DFT results

monoclinic Ga2S3 in Cc by r2SCAN+D3(BJ)-ATM (remark: without LO-TO splitting) -> highest zone-center phonon 408 cm-1 [expt.: highest zone-centre phonon = 411 cm⁻¹ (powder, infrared spectroscopy)]
Al$_{2}$GaN$_{3}$ in Imm2 by AFQMC -> cohesive energy 5.421 eV/atom
Ga$_{3}$InPSb$_{3}$ in R3m by HSE -> computed band gap 0.48 eV
PbZnLi$_{2}$O$_{4}$ in I$\bar{4}$2m, same cell size and shape as Li$_{2}$CdPbO$_{4}$ by WC -> computed band gap 0.50 eV
Hf3NbS8 in P-3m1 by HISS+SOC -> computed band gap 0.00 eV
Al$_{3}$AgP$_{2}$Se$_{2}$ in P$\bar{4}$m2 by r2SCAN+D3(BJ) -> electron effective mass 0.40 m_e
silver zinc tin sulfide in I$\bar{4}$2m by HSE -> volume 23.2 Å³/atom
MgSnP2 in I-42d by HISS -> volume 24.6 Å³/atom
Zn2SnSiSb4 in I-4 by r²SCAN -> formation energy -0.06 eV/atom
Cd$_{2}$Pd$_{3}$ in I4/mmm by GGA-PBEsol -> volume 16.1 Å³/atom
PtNb$_{5}$ in Cmmm by WC -> density of states within about 0.2 eV of the Fermi level 0.790 states/eV per atom
BeCdSnSiP4 in I-4 by TASK -> hole mass (harmonic mean over directions) 0.279 m_e